[HSE] RbCdP (P63/mmc): frequency of the lowest Γ-point optical mode (negative values denote imaginary frequencies) = 46.20 1/cm
[MACE-MPA-0 (machine-learned potential)] Cr₃MnSn₂ (P4mm): atomic volume = 14.9 A^3/atom
[GGA-PBEsol] ordered Cd₀.₅Hg₀.₅Se (I4̄2d) (remark: doubtful: two programs disagree under PBEsol): orientation-averaged phonon thermal conductivity at 300 K = 1.422 W/(m·K), lattice thermal conductivity perpendicular to the c axis at 300 K = 1.452 W/(m·K), phonon thermal conductivity along the c-axis at 300 K = 1.361 W/(m·K), isotopically pure lattice thermal conductivity κ_pure at 300 K, averaged over x, y and z = 1.428 W/(m·K)
[r²SCAN] RhPdO₂ delafossite, uniaxial strain ∥ [112̄0]: -1%: atomic volume = 12.0 A^3/atom
[SevenNet-l3i5+D3(BJ) (machine-learned potential)] AlNbO4 (Cmmm): B_0 = 216 GPa
[PET-MAD-S 1.6 (machine-learned potential)] Tl2SnPbSe3 (Cm), on the lattice of Tl2SnPbS3: frequency of the lowest Γ-point optical mode (negative values denote imaginary frequencies) = 33.13 1/cm
[LDA] ZrIn₂Ga (I4/mmm): frequency of the lowest Γ-point optical mode (negative values denote imaginary frequencies) = 87.30 1/cm
[PET-OMAD-S (machine-learned potential)] In₂Al₂NSb₃ (P3m1): heat of formation = 0.13 eV per atom
[GGA-PBEsol] Ga₃Al₂NSb₄ (R3m): frequency of the lowest Γ-point optical mode (negative values denote imaginary frequencies) = -76.57 1/cm
[SOGGA] ordered Sr₂.₅Ca₀.₅Ag₂Hg (C2/m) (remark: doubtful: it includes the strain energy of another functional's geometry): heat of formation = -0.28 eV per atom
[GGA-PBEsol] Ga₂SSe₂ (Cm): aggregate shear-wave velocity V_S = 2.123 km/s, θ_D from the mean sound velocity = 245.2 K
[r²SCAN] SrLaNO (R3m): static dielectric constant ε_0 = 39.2
[r²SCAN] SrNi₂F₆ (P3̄1m): maximum atom-resolved spin moment = 1.757 μB
[rev-vdW-DF2] SrHgIn₂Ge (I4mm): atomic volume = 27.0 A^3/atom
[vdW-DF2] TlMgGaCl₆ (P312): modulus of rigidity (Hill average) = 8.73 GPa, VRH Young's modulus = 23.13 GPa, elastic stiffness c11 = 46.17 GPa, elastic stiffness c12 = 21.82 GPa, elastic stiffness c13 = 16.21 GPa
[BEEF-vdW] Mg₄Zn₂In (R3̄m): atomic volume = 21.8 A^3/atom
[r²SCAN] In4LiI5 (R-3m): hole effective mass (harmonic mean over directions) = 0.314 mₑ
[HSE] ordered Ba₀.₅Ca₀.₅N₂ (C2): heat of formation = -0.33 eV per atom
[r²SCAN] RbHS (Cmcm): calculated VBM–CBM gap = 3.58 eV
[r²SCAN+rVV10] β-V2O5 (P21/m): atomic volume = 11.1 A^3/atom; vs observed: V2O5 (Pmmn): volume = 12.91 Å³/atom (diffraction)
[optB86b-vdW] ZrNbMoN₃ (P3̄m1): heat of formation = -1.16 eV per atom
[GGA-PBEsol] zinc-blende CdSe (F4̄3m), uniaxial strain ∥ [111]: +3%: calculated E_g (direct) = 0.353 eV; vs observed: unstrained CdSe (sphalerite, F-43m): band gap = 1.7 eV (300 K, direct)
[r²SCAN] TaNi (P4/nmm), under biaxial strain of +0.75% in the (001) plane: strain perpendicular to the (001) plane = -0.760 %
[B3LYP] KTlH₂F₄ (I422): elastic stiffness c33 = 44.74 GPa, elastic stiffness c44 = 5.59 GPa, Poisson's ratio (Hill) = 0.339, longitudinal sound velocity v_l (polycrystalline) = 2.919 km/s, aggregate shear-wave velocity V_S = 1.442 km/s, θ_D from the mean sound velocity = 193.0 K
[r²SCAN+rVV10] WRuCoIr (Pmmm): calculated VBM–CBM gap = 0.00 eV
[LDA] Sc₃In₂Al₂N₇ (R3̄m): hole effective mass (harmonic mean over directions) = 0.577 mₑ
[rVV10] SnMoS₄ (Cm), under biaxial strain of +1.5% in the (100) plane: D(E) averaged from about 0.2 eV below to about 0.2 eV above E_F = 0.349 states/eV per atom, energy relative to the unstrained structure = 3.161 meV/atom, avg. in-plane stress (+ = tension) = 1.588 GPa
[vdW-DF2] ordered Mg₀.₈Cd₀.₂S₀.₂Se₀.₈ (Imm2): hole effective mass (harmonic mean over directions) = 0.482 mₑ
[LAK] BaF₂ (P6₃/mmc) (remark: doubtful: it includes the strain energy of another functional's geometry): energy difference ΔE with respect to the fluorite structure = 92.05 meV/atom
[HSE] SrBi₂ZrO₆ (R3̄), at the lattice parameters of CaBi₂ZrO₆: calculated VBM–CBM gap = 3.49 eV
[HSE] NiGe₂ (Pnnm): frequency of the lowest Γ-point optical mode (negative values denote imaginary frequencies) = 63.74 1/cm
[HSE] Ni5AuSn6 (R-3), at 12 GPa: calculated VBM–CBM gap = 0.00 eV